1. Ti2Cu3 in I4/mmm: HSE (remark: doubtful) average volume per atom 13.9 Å³ per atom [lab value: volume = 13.77 Å³/atom (diffraction)]
2. RuCoNi2Si8 in R-3m, -3% uniaxial strain along [1-100]: GFN1-xTB (tight binding) average volume per atom 14.9 Å³ per atom
3. Ti₂NiZn₅ in I4/mmm: r²SCAN average volume per atom 13.9 Å³ per atom
4. Mg₂V₂O₇ in P1̄, (001)-plane biaxial strain: -3%: HSE average volume per atom 11.9 Å³ per atom [lab value: unstrained Mg2V2O7 (P-1): volume = 12.13 Å³/atom (diffraction)]
5. NbCoNiAl in P4̄3m: r²SCAN (remark: doubtful) average volume per atom 13.2 Å³ per atom
6. CoAu₂Sn₂ in P3m1: HSE average volume per atom 19.3 Å³ per atom
7. ordered Ti₃Te₀.₅S₀.₅ in Pm: r²SCAN average volume per atom 16.8 Å³ per atom
8. ordered Hf₁.₅Ti₀.₅N in Amm2, (001)-plane biaxial strain: -0.5%: r²SCAN average volume per atom 14.4 Å³ per atom
9. Au₄MnTe₄ in I4̄2m: MACE-MPA-0 (machine-learned potential) average volume per atom 28.6 Å³ per atom
10. TiSiGe in Amm2, (010)-plane biaxial strain: -0.75%: CHGNet 0.3.0 (machine-learned potential) average volume per atom 15.1 Å³ per atom
11. BaCaRuAlO₆ in F4̄3m: rVV10 (remark: not the ground state) average volume per atom 12.0 Å³ per atom
12. Sn₂GeS₆ in R3̄, under an applied pressure of 1 GPa: rev-vdW-DF2 average volume per atom 21.2 Å³ per atom